{"compound": "Sr2La2O5", "space_group": "Cmcm", "method": "r2SCAN", "net magnetic moment [μB per atom]": 0.00}
{"compound": "orthorhombic intermetallic BaPdBi", "space_group": "Pnma, orthorhombic", "method": "r2SCAN", "volume [Å³ per atom]": 28.9}
{"compound": "tetragonal copper aluminum iodide (CuAlI4)", "space_group": "P-42c, tetragonal", "method": "PBE", "density [g/cm³]": 4.19, "energy above competing phases [meV/atom]": -17, "cohesive energy [eV/atom]": 2.55}
{"compound": "cubic perovskite strontium germanate", "method": "r2SCAN", "net magnetic moment [μB per atom]": 0.00}
{"compound": "hexagonal protactinium platinum phosphide (PaPtP)", "space_group": "P-6m2, hexagonal", "method": "r2SCAN", "net magnetic moment [μB per atom]": 0.00}
{"compound": "hexagonal barium copper antimonide (BaCuSb)", "space_group": "P63/mmc, hexagonal", "method": "r2SCAN+rVV10", "volume [Å³ per atom]": 28.7}
{"compound": "triclinic tantalum nickel germanide (Ta5Ni2Ge3)", "space_group": "P1, triclinic", "method": "r2SCAN", "formation energy [eV per atom]": -0.33}
{"compound": "half-Heusler IrTaGe", "method": "r2SCAN", "formation energy [eV per atom]": -0.70}
{"compound": "KVBr3", "space_group": "Pnma", "method": "r2SCAN+rVV10", "net magnetic moment [μB per atom]": 0.00}
{"compound": "monoclinic iron(III) oxide (Fe2O3)", "space_group": "C2/c, monoclinic", "method": "r2SCAN+U", "volume [Å³ per atom]": 10.9, "measured": "volume 10.07 Å³/atom (293 K, diffraction)"}
{"compound": "rhombohedral ordered Rb0.5K0.5GeCl3", "space_group": "R3, rhombohedral", "method": "r2SCAN+rVV10", "net magnetic moment [μB per atom]": 0.00}
{"compound": "cubic lanthanum platinum antimonide (LaPtSb)", "space_group": "F-43m, cubic", "method": "PBE", "density [g/cm³]": 9.36, "energy above competing phases [meV/atom]": 19, "cohesive energy [eV/atom]": 5.31, "states at Fermi level [per eV per atom]": 0.00}
{"compound": "Ba2LuTaO6", "space_group": "Fm-3m", "system": "compare: mixture", "method": "PBEsol", "volume in PBEsol [Å³ per atom]": 14.52, "formation energy in PBEsol [eV per atom]": -3.270}
{"compound": "tetragonal BaLi2GeS4", "space_group": "I-42m, tetragonal", "method": "PBEsol", "formation energy [eV per atom]": -1.30}
{"compound": "hexagonal europium nickel beryllium silicide (Eu2NiBeSi2)", "space_group": "P-6m2, hexagonal", "method": "r2SCAN", "largest atomic moment [μB]": 6.73, "magnetisation [T]": 0.00, "size of the spin polarisation at Fermi level [%]": 0.0, "lead of parallel spins over the best other order [meV per magnetic atom]": -19}
{"compound": "cubic antiperovskite Mg3SbN", "method": "r2SCAN", "net magnetic moment [μB per atom]": 0.00}
{"compound": "Mg4CdPbBi2", "space_group": "R3m", "method": "r2SCAN", "density [g/cm³]": 6.24, "cohesive energy [eV/atom]": 2.10, "states at Fermi level [per eV per atom]": 0.122}
{"compound": "monoclinic aluminum chromium oxide (Al3CrO6)", "space_group": "Cm, monoclinic", "method": "r2SCAN+U", "volume [Å³ per atom]": 9.7}
{"compound": "LaZnSbO", "space_group": "P4/nmm", "method": "r2SCAN", "bulk modulus [GPa]": 66}
{"compound": "cubic KClO4", "space_group": "F-43m", "method": "DD-r2SCANH", "theoretical band gap [eV]": 10.43, "measured": "KClO4 (Pnma): band gap 6.0 eV (approximate value)"}
{"compound": "rhombohedral Ge5As4Te5", "space_group": "R3m, rhombohedral", "method": "r2SCAN+D4", "density [g/cm³]": 5.95, "energy above competing phases [meV/atom]": 51, "states at Fermi level [per eV per atom]": 0.05}
{"compound": "monoclinic bismuth cobalt manganese oxide (Bi2CoMnO6)", "space_group": "P21/c, monoclinic", "method": "r2SCAN+U", "density [g/cm³]": 8.82, "energy above competing phases [meV/atom]": 21}
{"compound": "tetragonal manganese iodide (MnI2)", "space_group": "P42/nmc, tetragonal", "method": "r2SCAN+U+rVV10", "theoretical band gap [eV]": 3.27, "measured": "MnI2 (P-3m1): band gap 4.4 eV (film, 1 layer, scanning tunnelling microscopy and spectroscopy)"}
{"compound": "monoclinic barium lanthanum tantalum oxide (Ba2LaTaO6)", "space_group": "C2/m, monoclinic", "method": "r2SCANh", "theoretical band gap [eV]": 4.96}